Simulation summary

IrMgBa (P4/nmm, no. 129)
functional: r2SCAN meta-GGA
mean interband ε2 from 800 to 2500 nm: 13

PbBiIO6 (P312)
functional: r²SCAN shifted to the HSE06 gap+SOC
refractive index at 589 nm (across c): 2.39
refractive index at 589 nm (along c): 2.21

MgPd2 (Pnma)
functional: r2SCAN meta-GGA
states at the Fermi level: 0.20 per eV per atom

CuRh2Ta (Fm-3m, no. 225)
functional: r2SCAN meta-GGA
permittivity at 633 nm (ε1): 5.0
permittivity at 633 nm (ε2): 12

KRb2SbF6 (R3, no. 146)
functional: r2SCAN meta-GGA
mean Bader basin volume (Rb): 27.2 Å³
mean Bader basin volume (K): 20.2 Å³
mean Bader basin volume (Sb): 17.6 Å³
mean Bader basin volume (F): 17.3 Å³

ZrVO4 (I41/a)
functional: r²SCAN+U
electrons per atom (filled shells, Zr 4d): 1.7
band centre from the valence band top (filled shells, Zr 4d): -5.46 eV
electrons per atom (filled shells, V 3d): 2.9
band centre from the valence band top (filled shells, V 3d): -4.21 eV
electrons per atom (filled shells, O 2p): 4.9
band centre from the valence band top (filled shells, O 2p): -4.51 eV

RbLiSO4 (P21/c)
functional: r²SCAN shifted to the HSE06 gap
refractive index at long wavelengths: 1.52
electronic permittivity: 2.30
refractive index at 589 nm: 1.53
birefringence at long wavelengths: 0.005
birefringence at 589 nm: 0.005
Abbe number: 86

CeCaRb2Se4 (P2/m, no. 10)
functional: r²SCAN+rVV10
field gradient Vzz (Ca): 0.85 ×10²¹ V/m²
field gradient's asymmetry (Ca): 0.05
quadrupole coupling size (Ca): 0.839 MHz
highest NQR line (Ca): 0.180 MHz
field gradient Vzz (Ce): 7.78 ×10²¹ V/m²
field gradient's asymmetry (Ce): 0.85

C5H2F4N2 (P21/c, no. 14)
functional: r²SCAN+rVV10
distance to the next valence band: 0.00 eV

SrCdBiH (P4/nmm)
functional: r2SCAN meta-GGA
bulk modulus: 36 GPa

NiAu8 (I4/mmm)
functional: r2SCAN meta-GGA
nearest neighbours (Ni–Au): 2.80 Å
nearest neighbours (Au–Au): 2.81 Å

Ca2GaAl (P4/mmm)
functional: r2SCAN meta-GGA
resistivity times mean free path along worst axis: 12.9 ×10⁻¹⁶ Ω m²

La3Ge3Br2 (C2/m)
functional: r²SCAN+rVV10
volume: 27.2 Å³ per atom
experimental value: volume 27.17 Å³/atom (diffraction)

Sr5P9 (Fdd2, no. 43)
functional: r2SCAN meta-GGA
volume: 24.6 Å³ per atom

C14H26MgO20S2 (P-1, no. 2)
functional: r²SCAN+rVV10
electron density of states mass: 12 m_e
effective density of conduction states at 300 K: 9.9e+20 per cm³
distance to the next conduction band: 0.03 eV
hole mass: 6.7 m_e
hole density of states mass: 7.9 m_e
effective density of valence states at 300 K: 5.6e+20 per cm³

Ac2LaRb3S6 (C2/m, no. 12)
functional: r²SCAN+rVV10
electron mass (at 13° from [10−1]): 0.66 m_e
electron mass (across that direction): 0.62 m_e

HfAg4Zn5 (P4/mmm)
functional: r2SCAN meta-GGA
nearest neighbours (Ag–Zn): 2.72 Å
nearest neighbours (Hf–Zn): 2.88 Å

Ga2MnAsO8 (Cmmm, no. 65)
functional: r²SCAN+U
mean Bader basin volume (Mn): 6.7 Å³
mean Bader basin volume (Ga): 6.7 Å³
mean Bader basin volume (As): 5.9 Å³
mean Bader basin volume (O): 11.2 Å³

FeRbS2 (C2/c, no. 15)
functional: r²SCAN+rVV10
nearest neighbours (Fe–S): 2.23 Å
nearest neighbours (Rb–S): 3.41 Å

YBa2CsBr8 (P2/m, no. 10)
functional: r²SCAN+rVV10
band centre from the valence band top (filled shells, Br 4p): -1.33 eV

Sc4Pt2In5 (P2/m)
functional: r2SCAN meta-GGA
permittivity at 633 nm (ε1): -4.2
permittivity at 633 nm (ε2): 17

C20H14F4O4 (P-1, no. 2)
functional: r²SCAN+rVV10
mean Bader charge (C): 0.31 e
mean Bader charge (H): 0.10 e
mean Bader charge (O): -1.18 e
mean Bader charge (F): -0.69 e

NiCaP2O7 (P-1, no. 2)
functional: r²SCAN+U
electron density of states mass: 21 m_e
effective density of conduction states at 300 K: 2.5e+21 per cm³
distance to the next conduction band of its spin: 0.05 eV
hole mass: 16 m_e
hole density of states mass: 11 m_e
effective density of valence states at 300 K: 9.7e+20 per cm³

In3Sc2YTe6 (C2/m, no. 12)
functional: r²SCAN+rVV10
formation energy: -1.04 eV per atom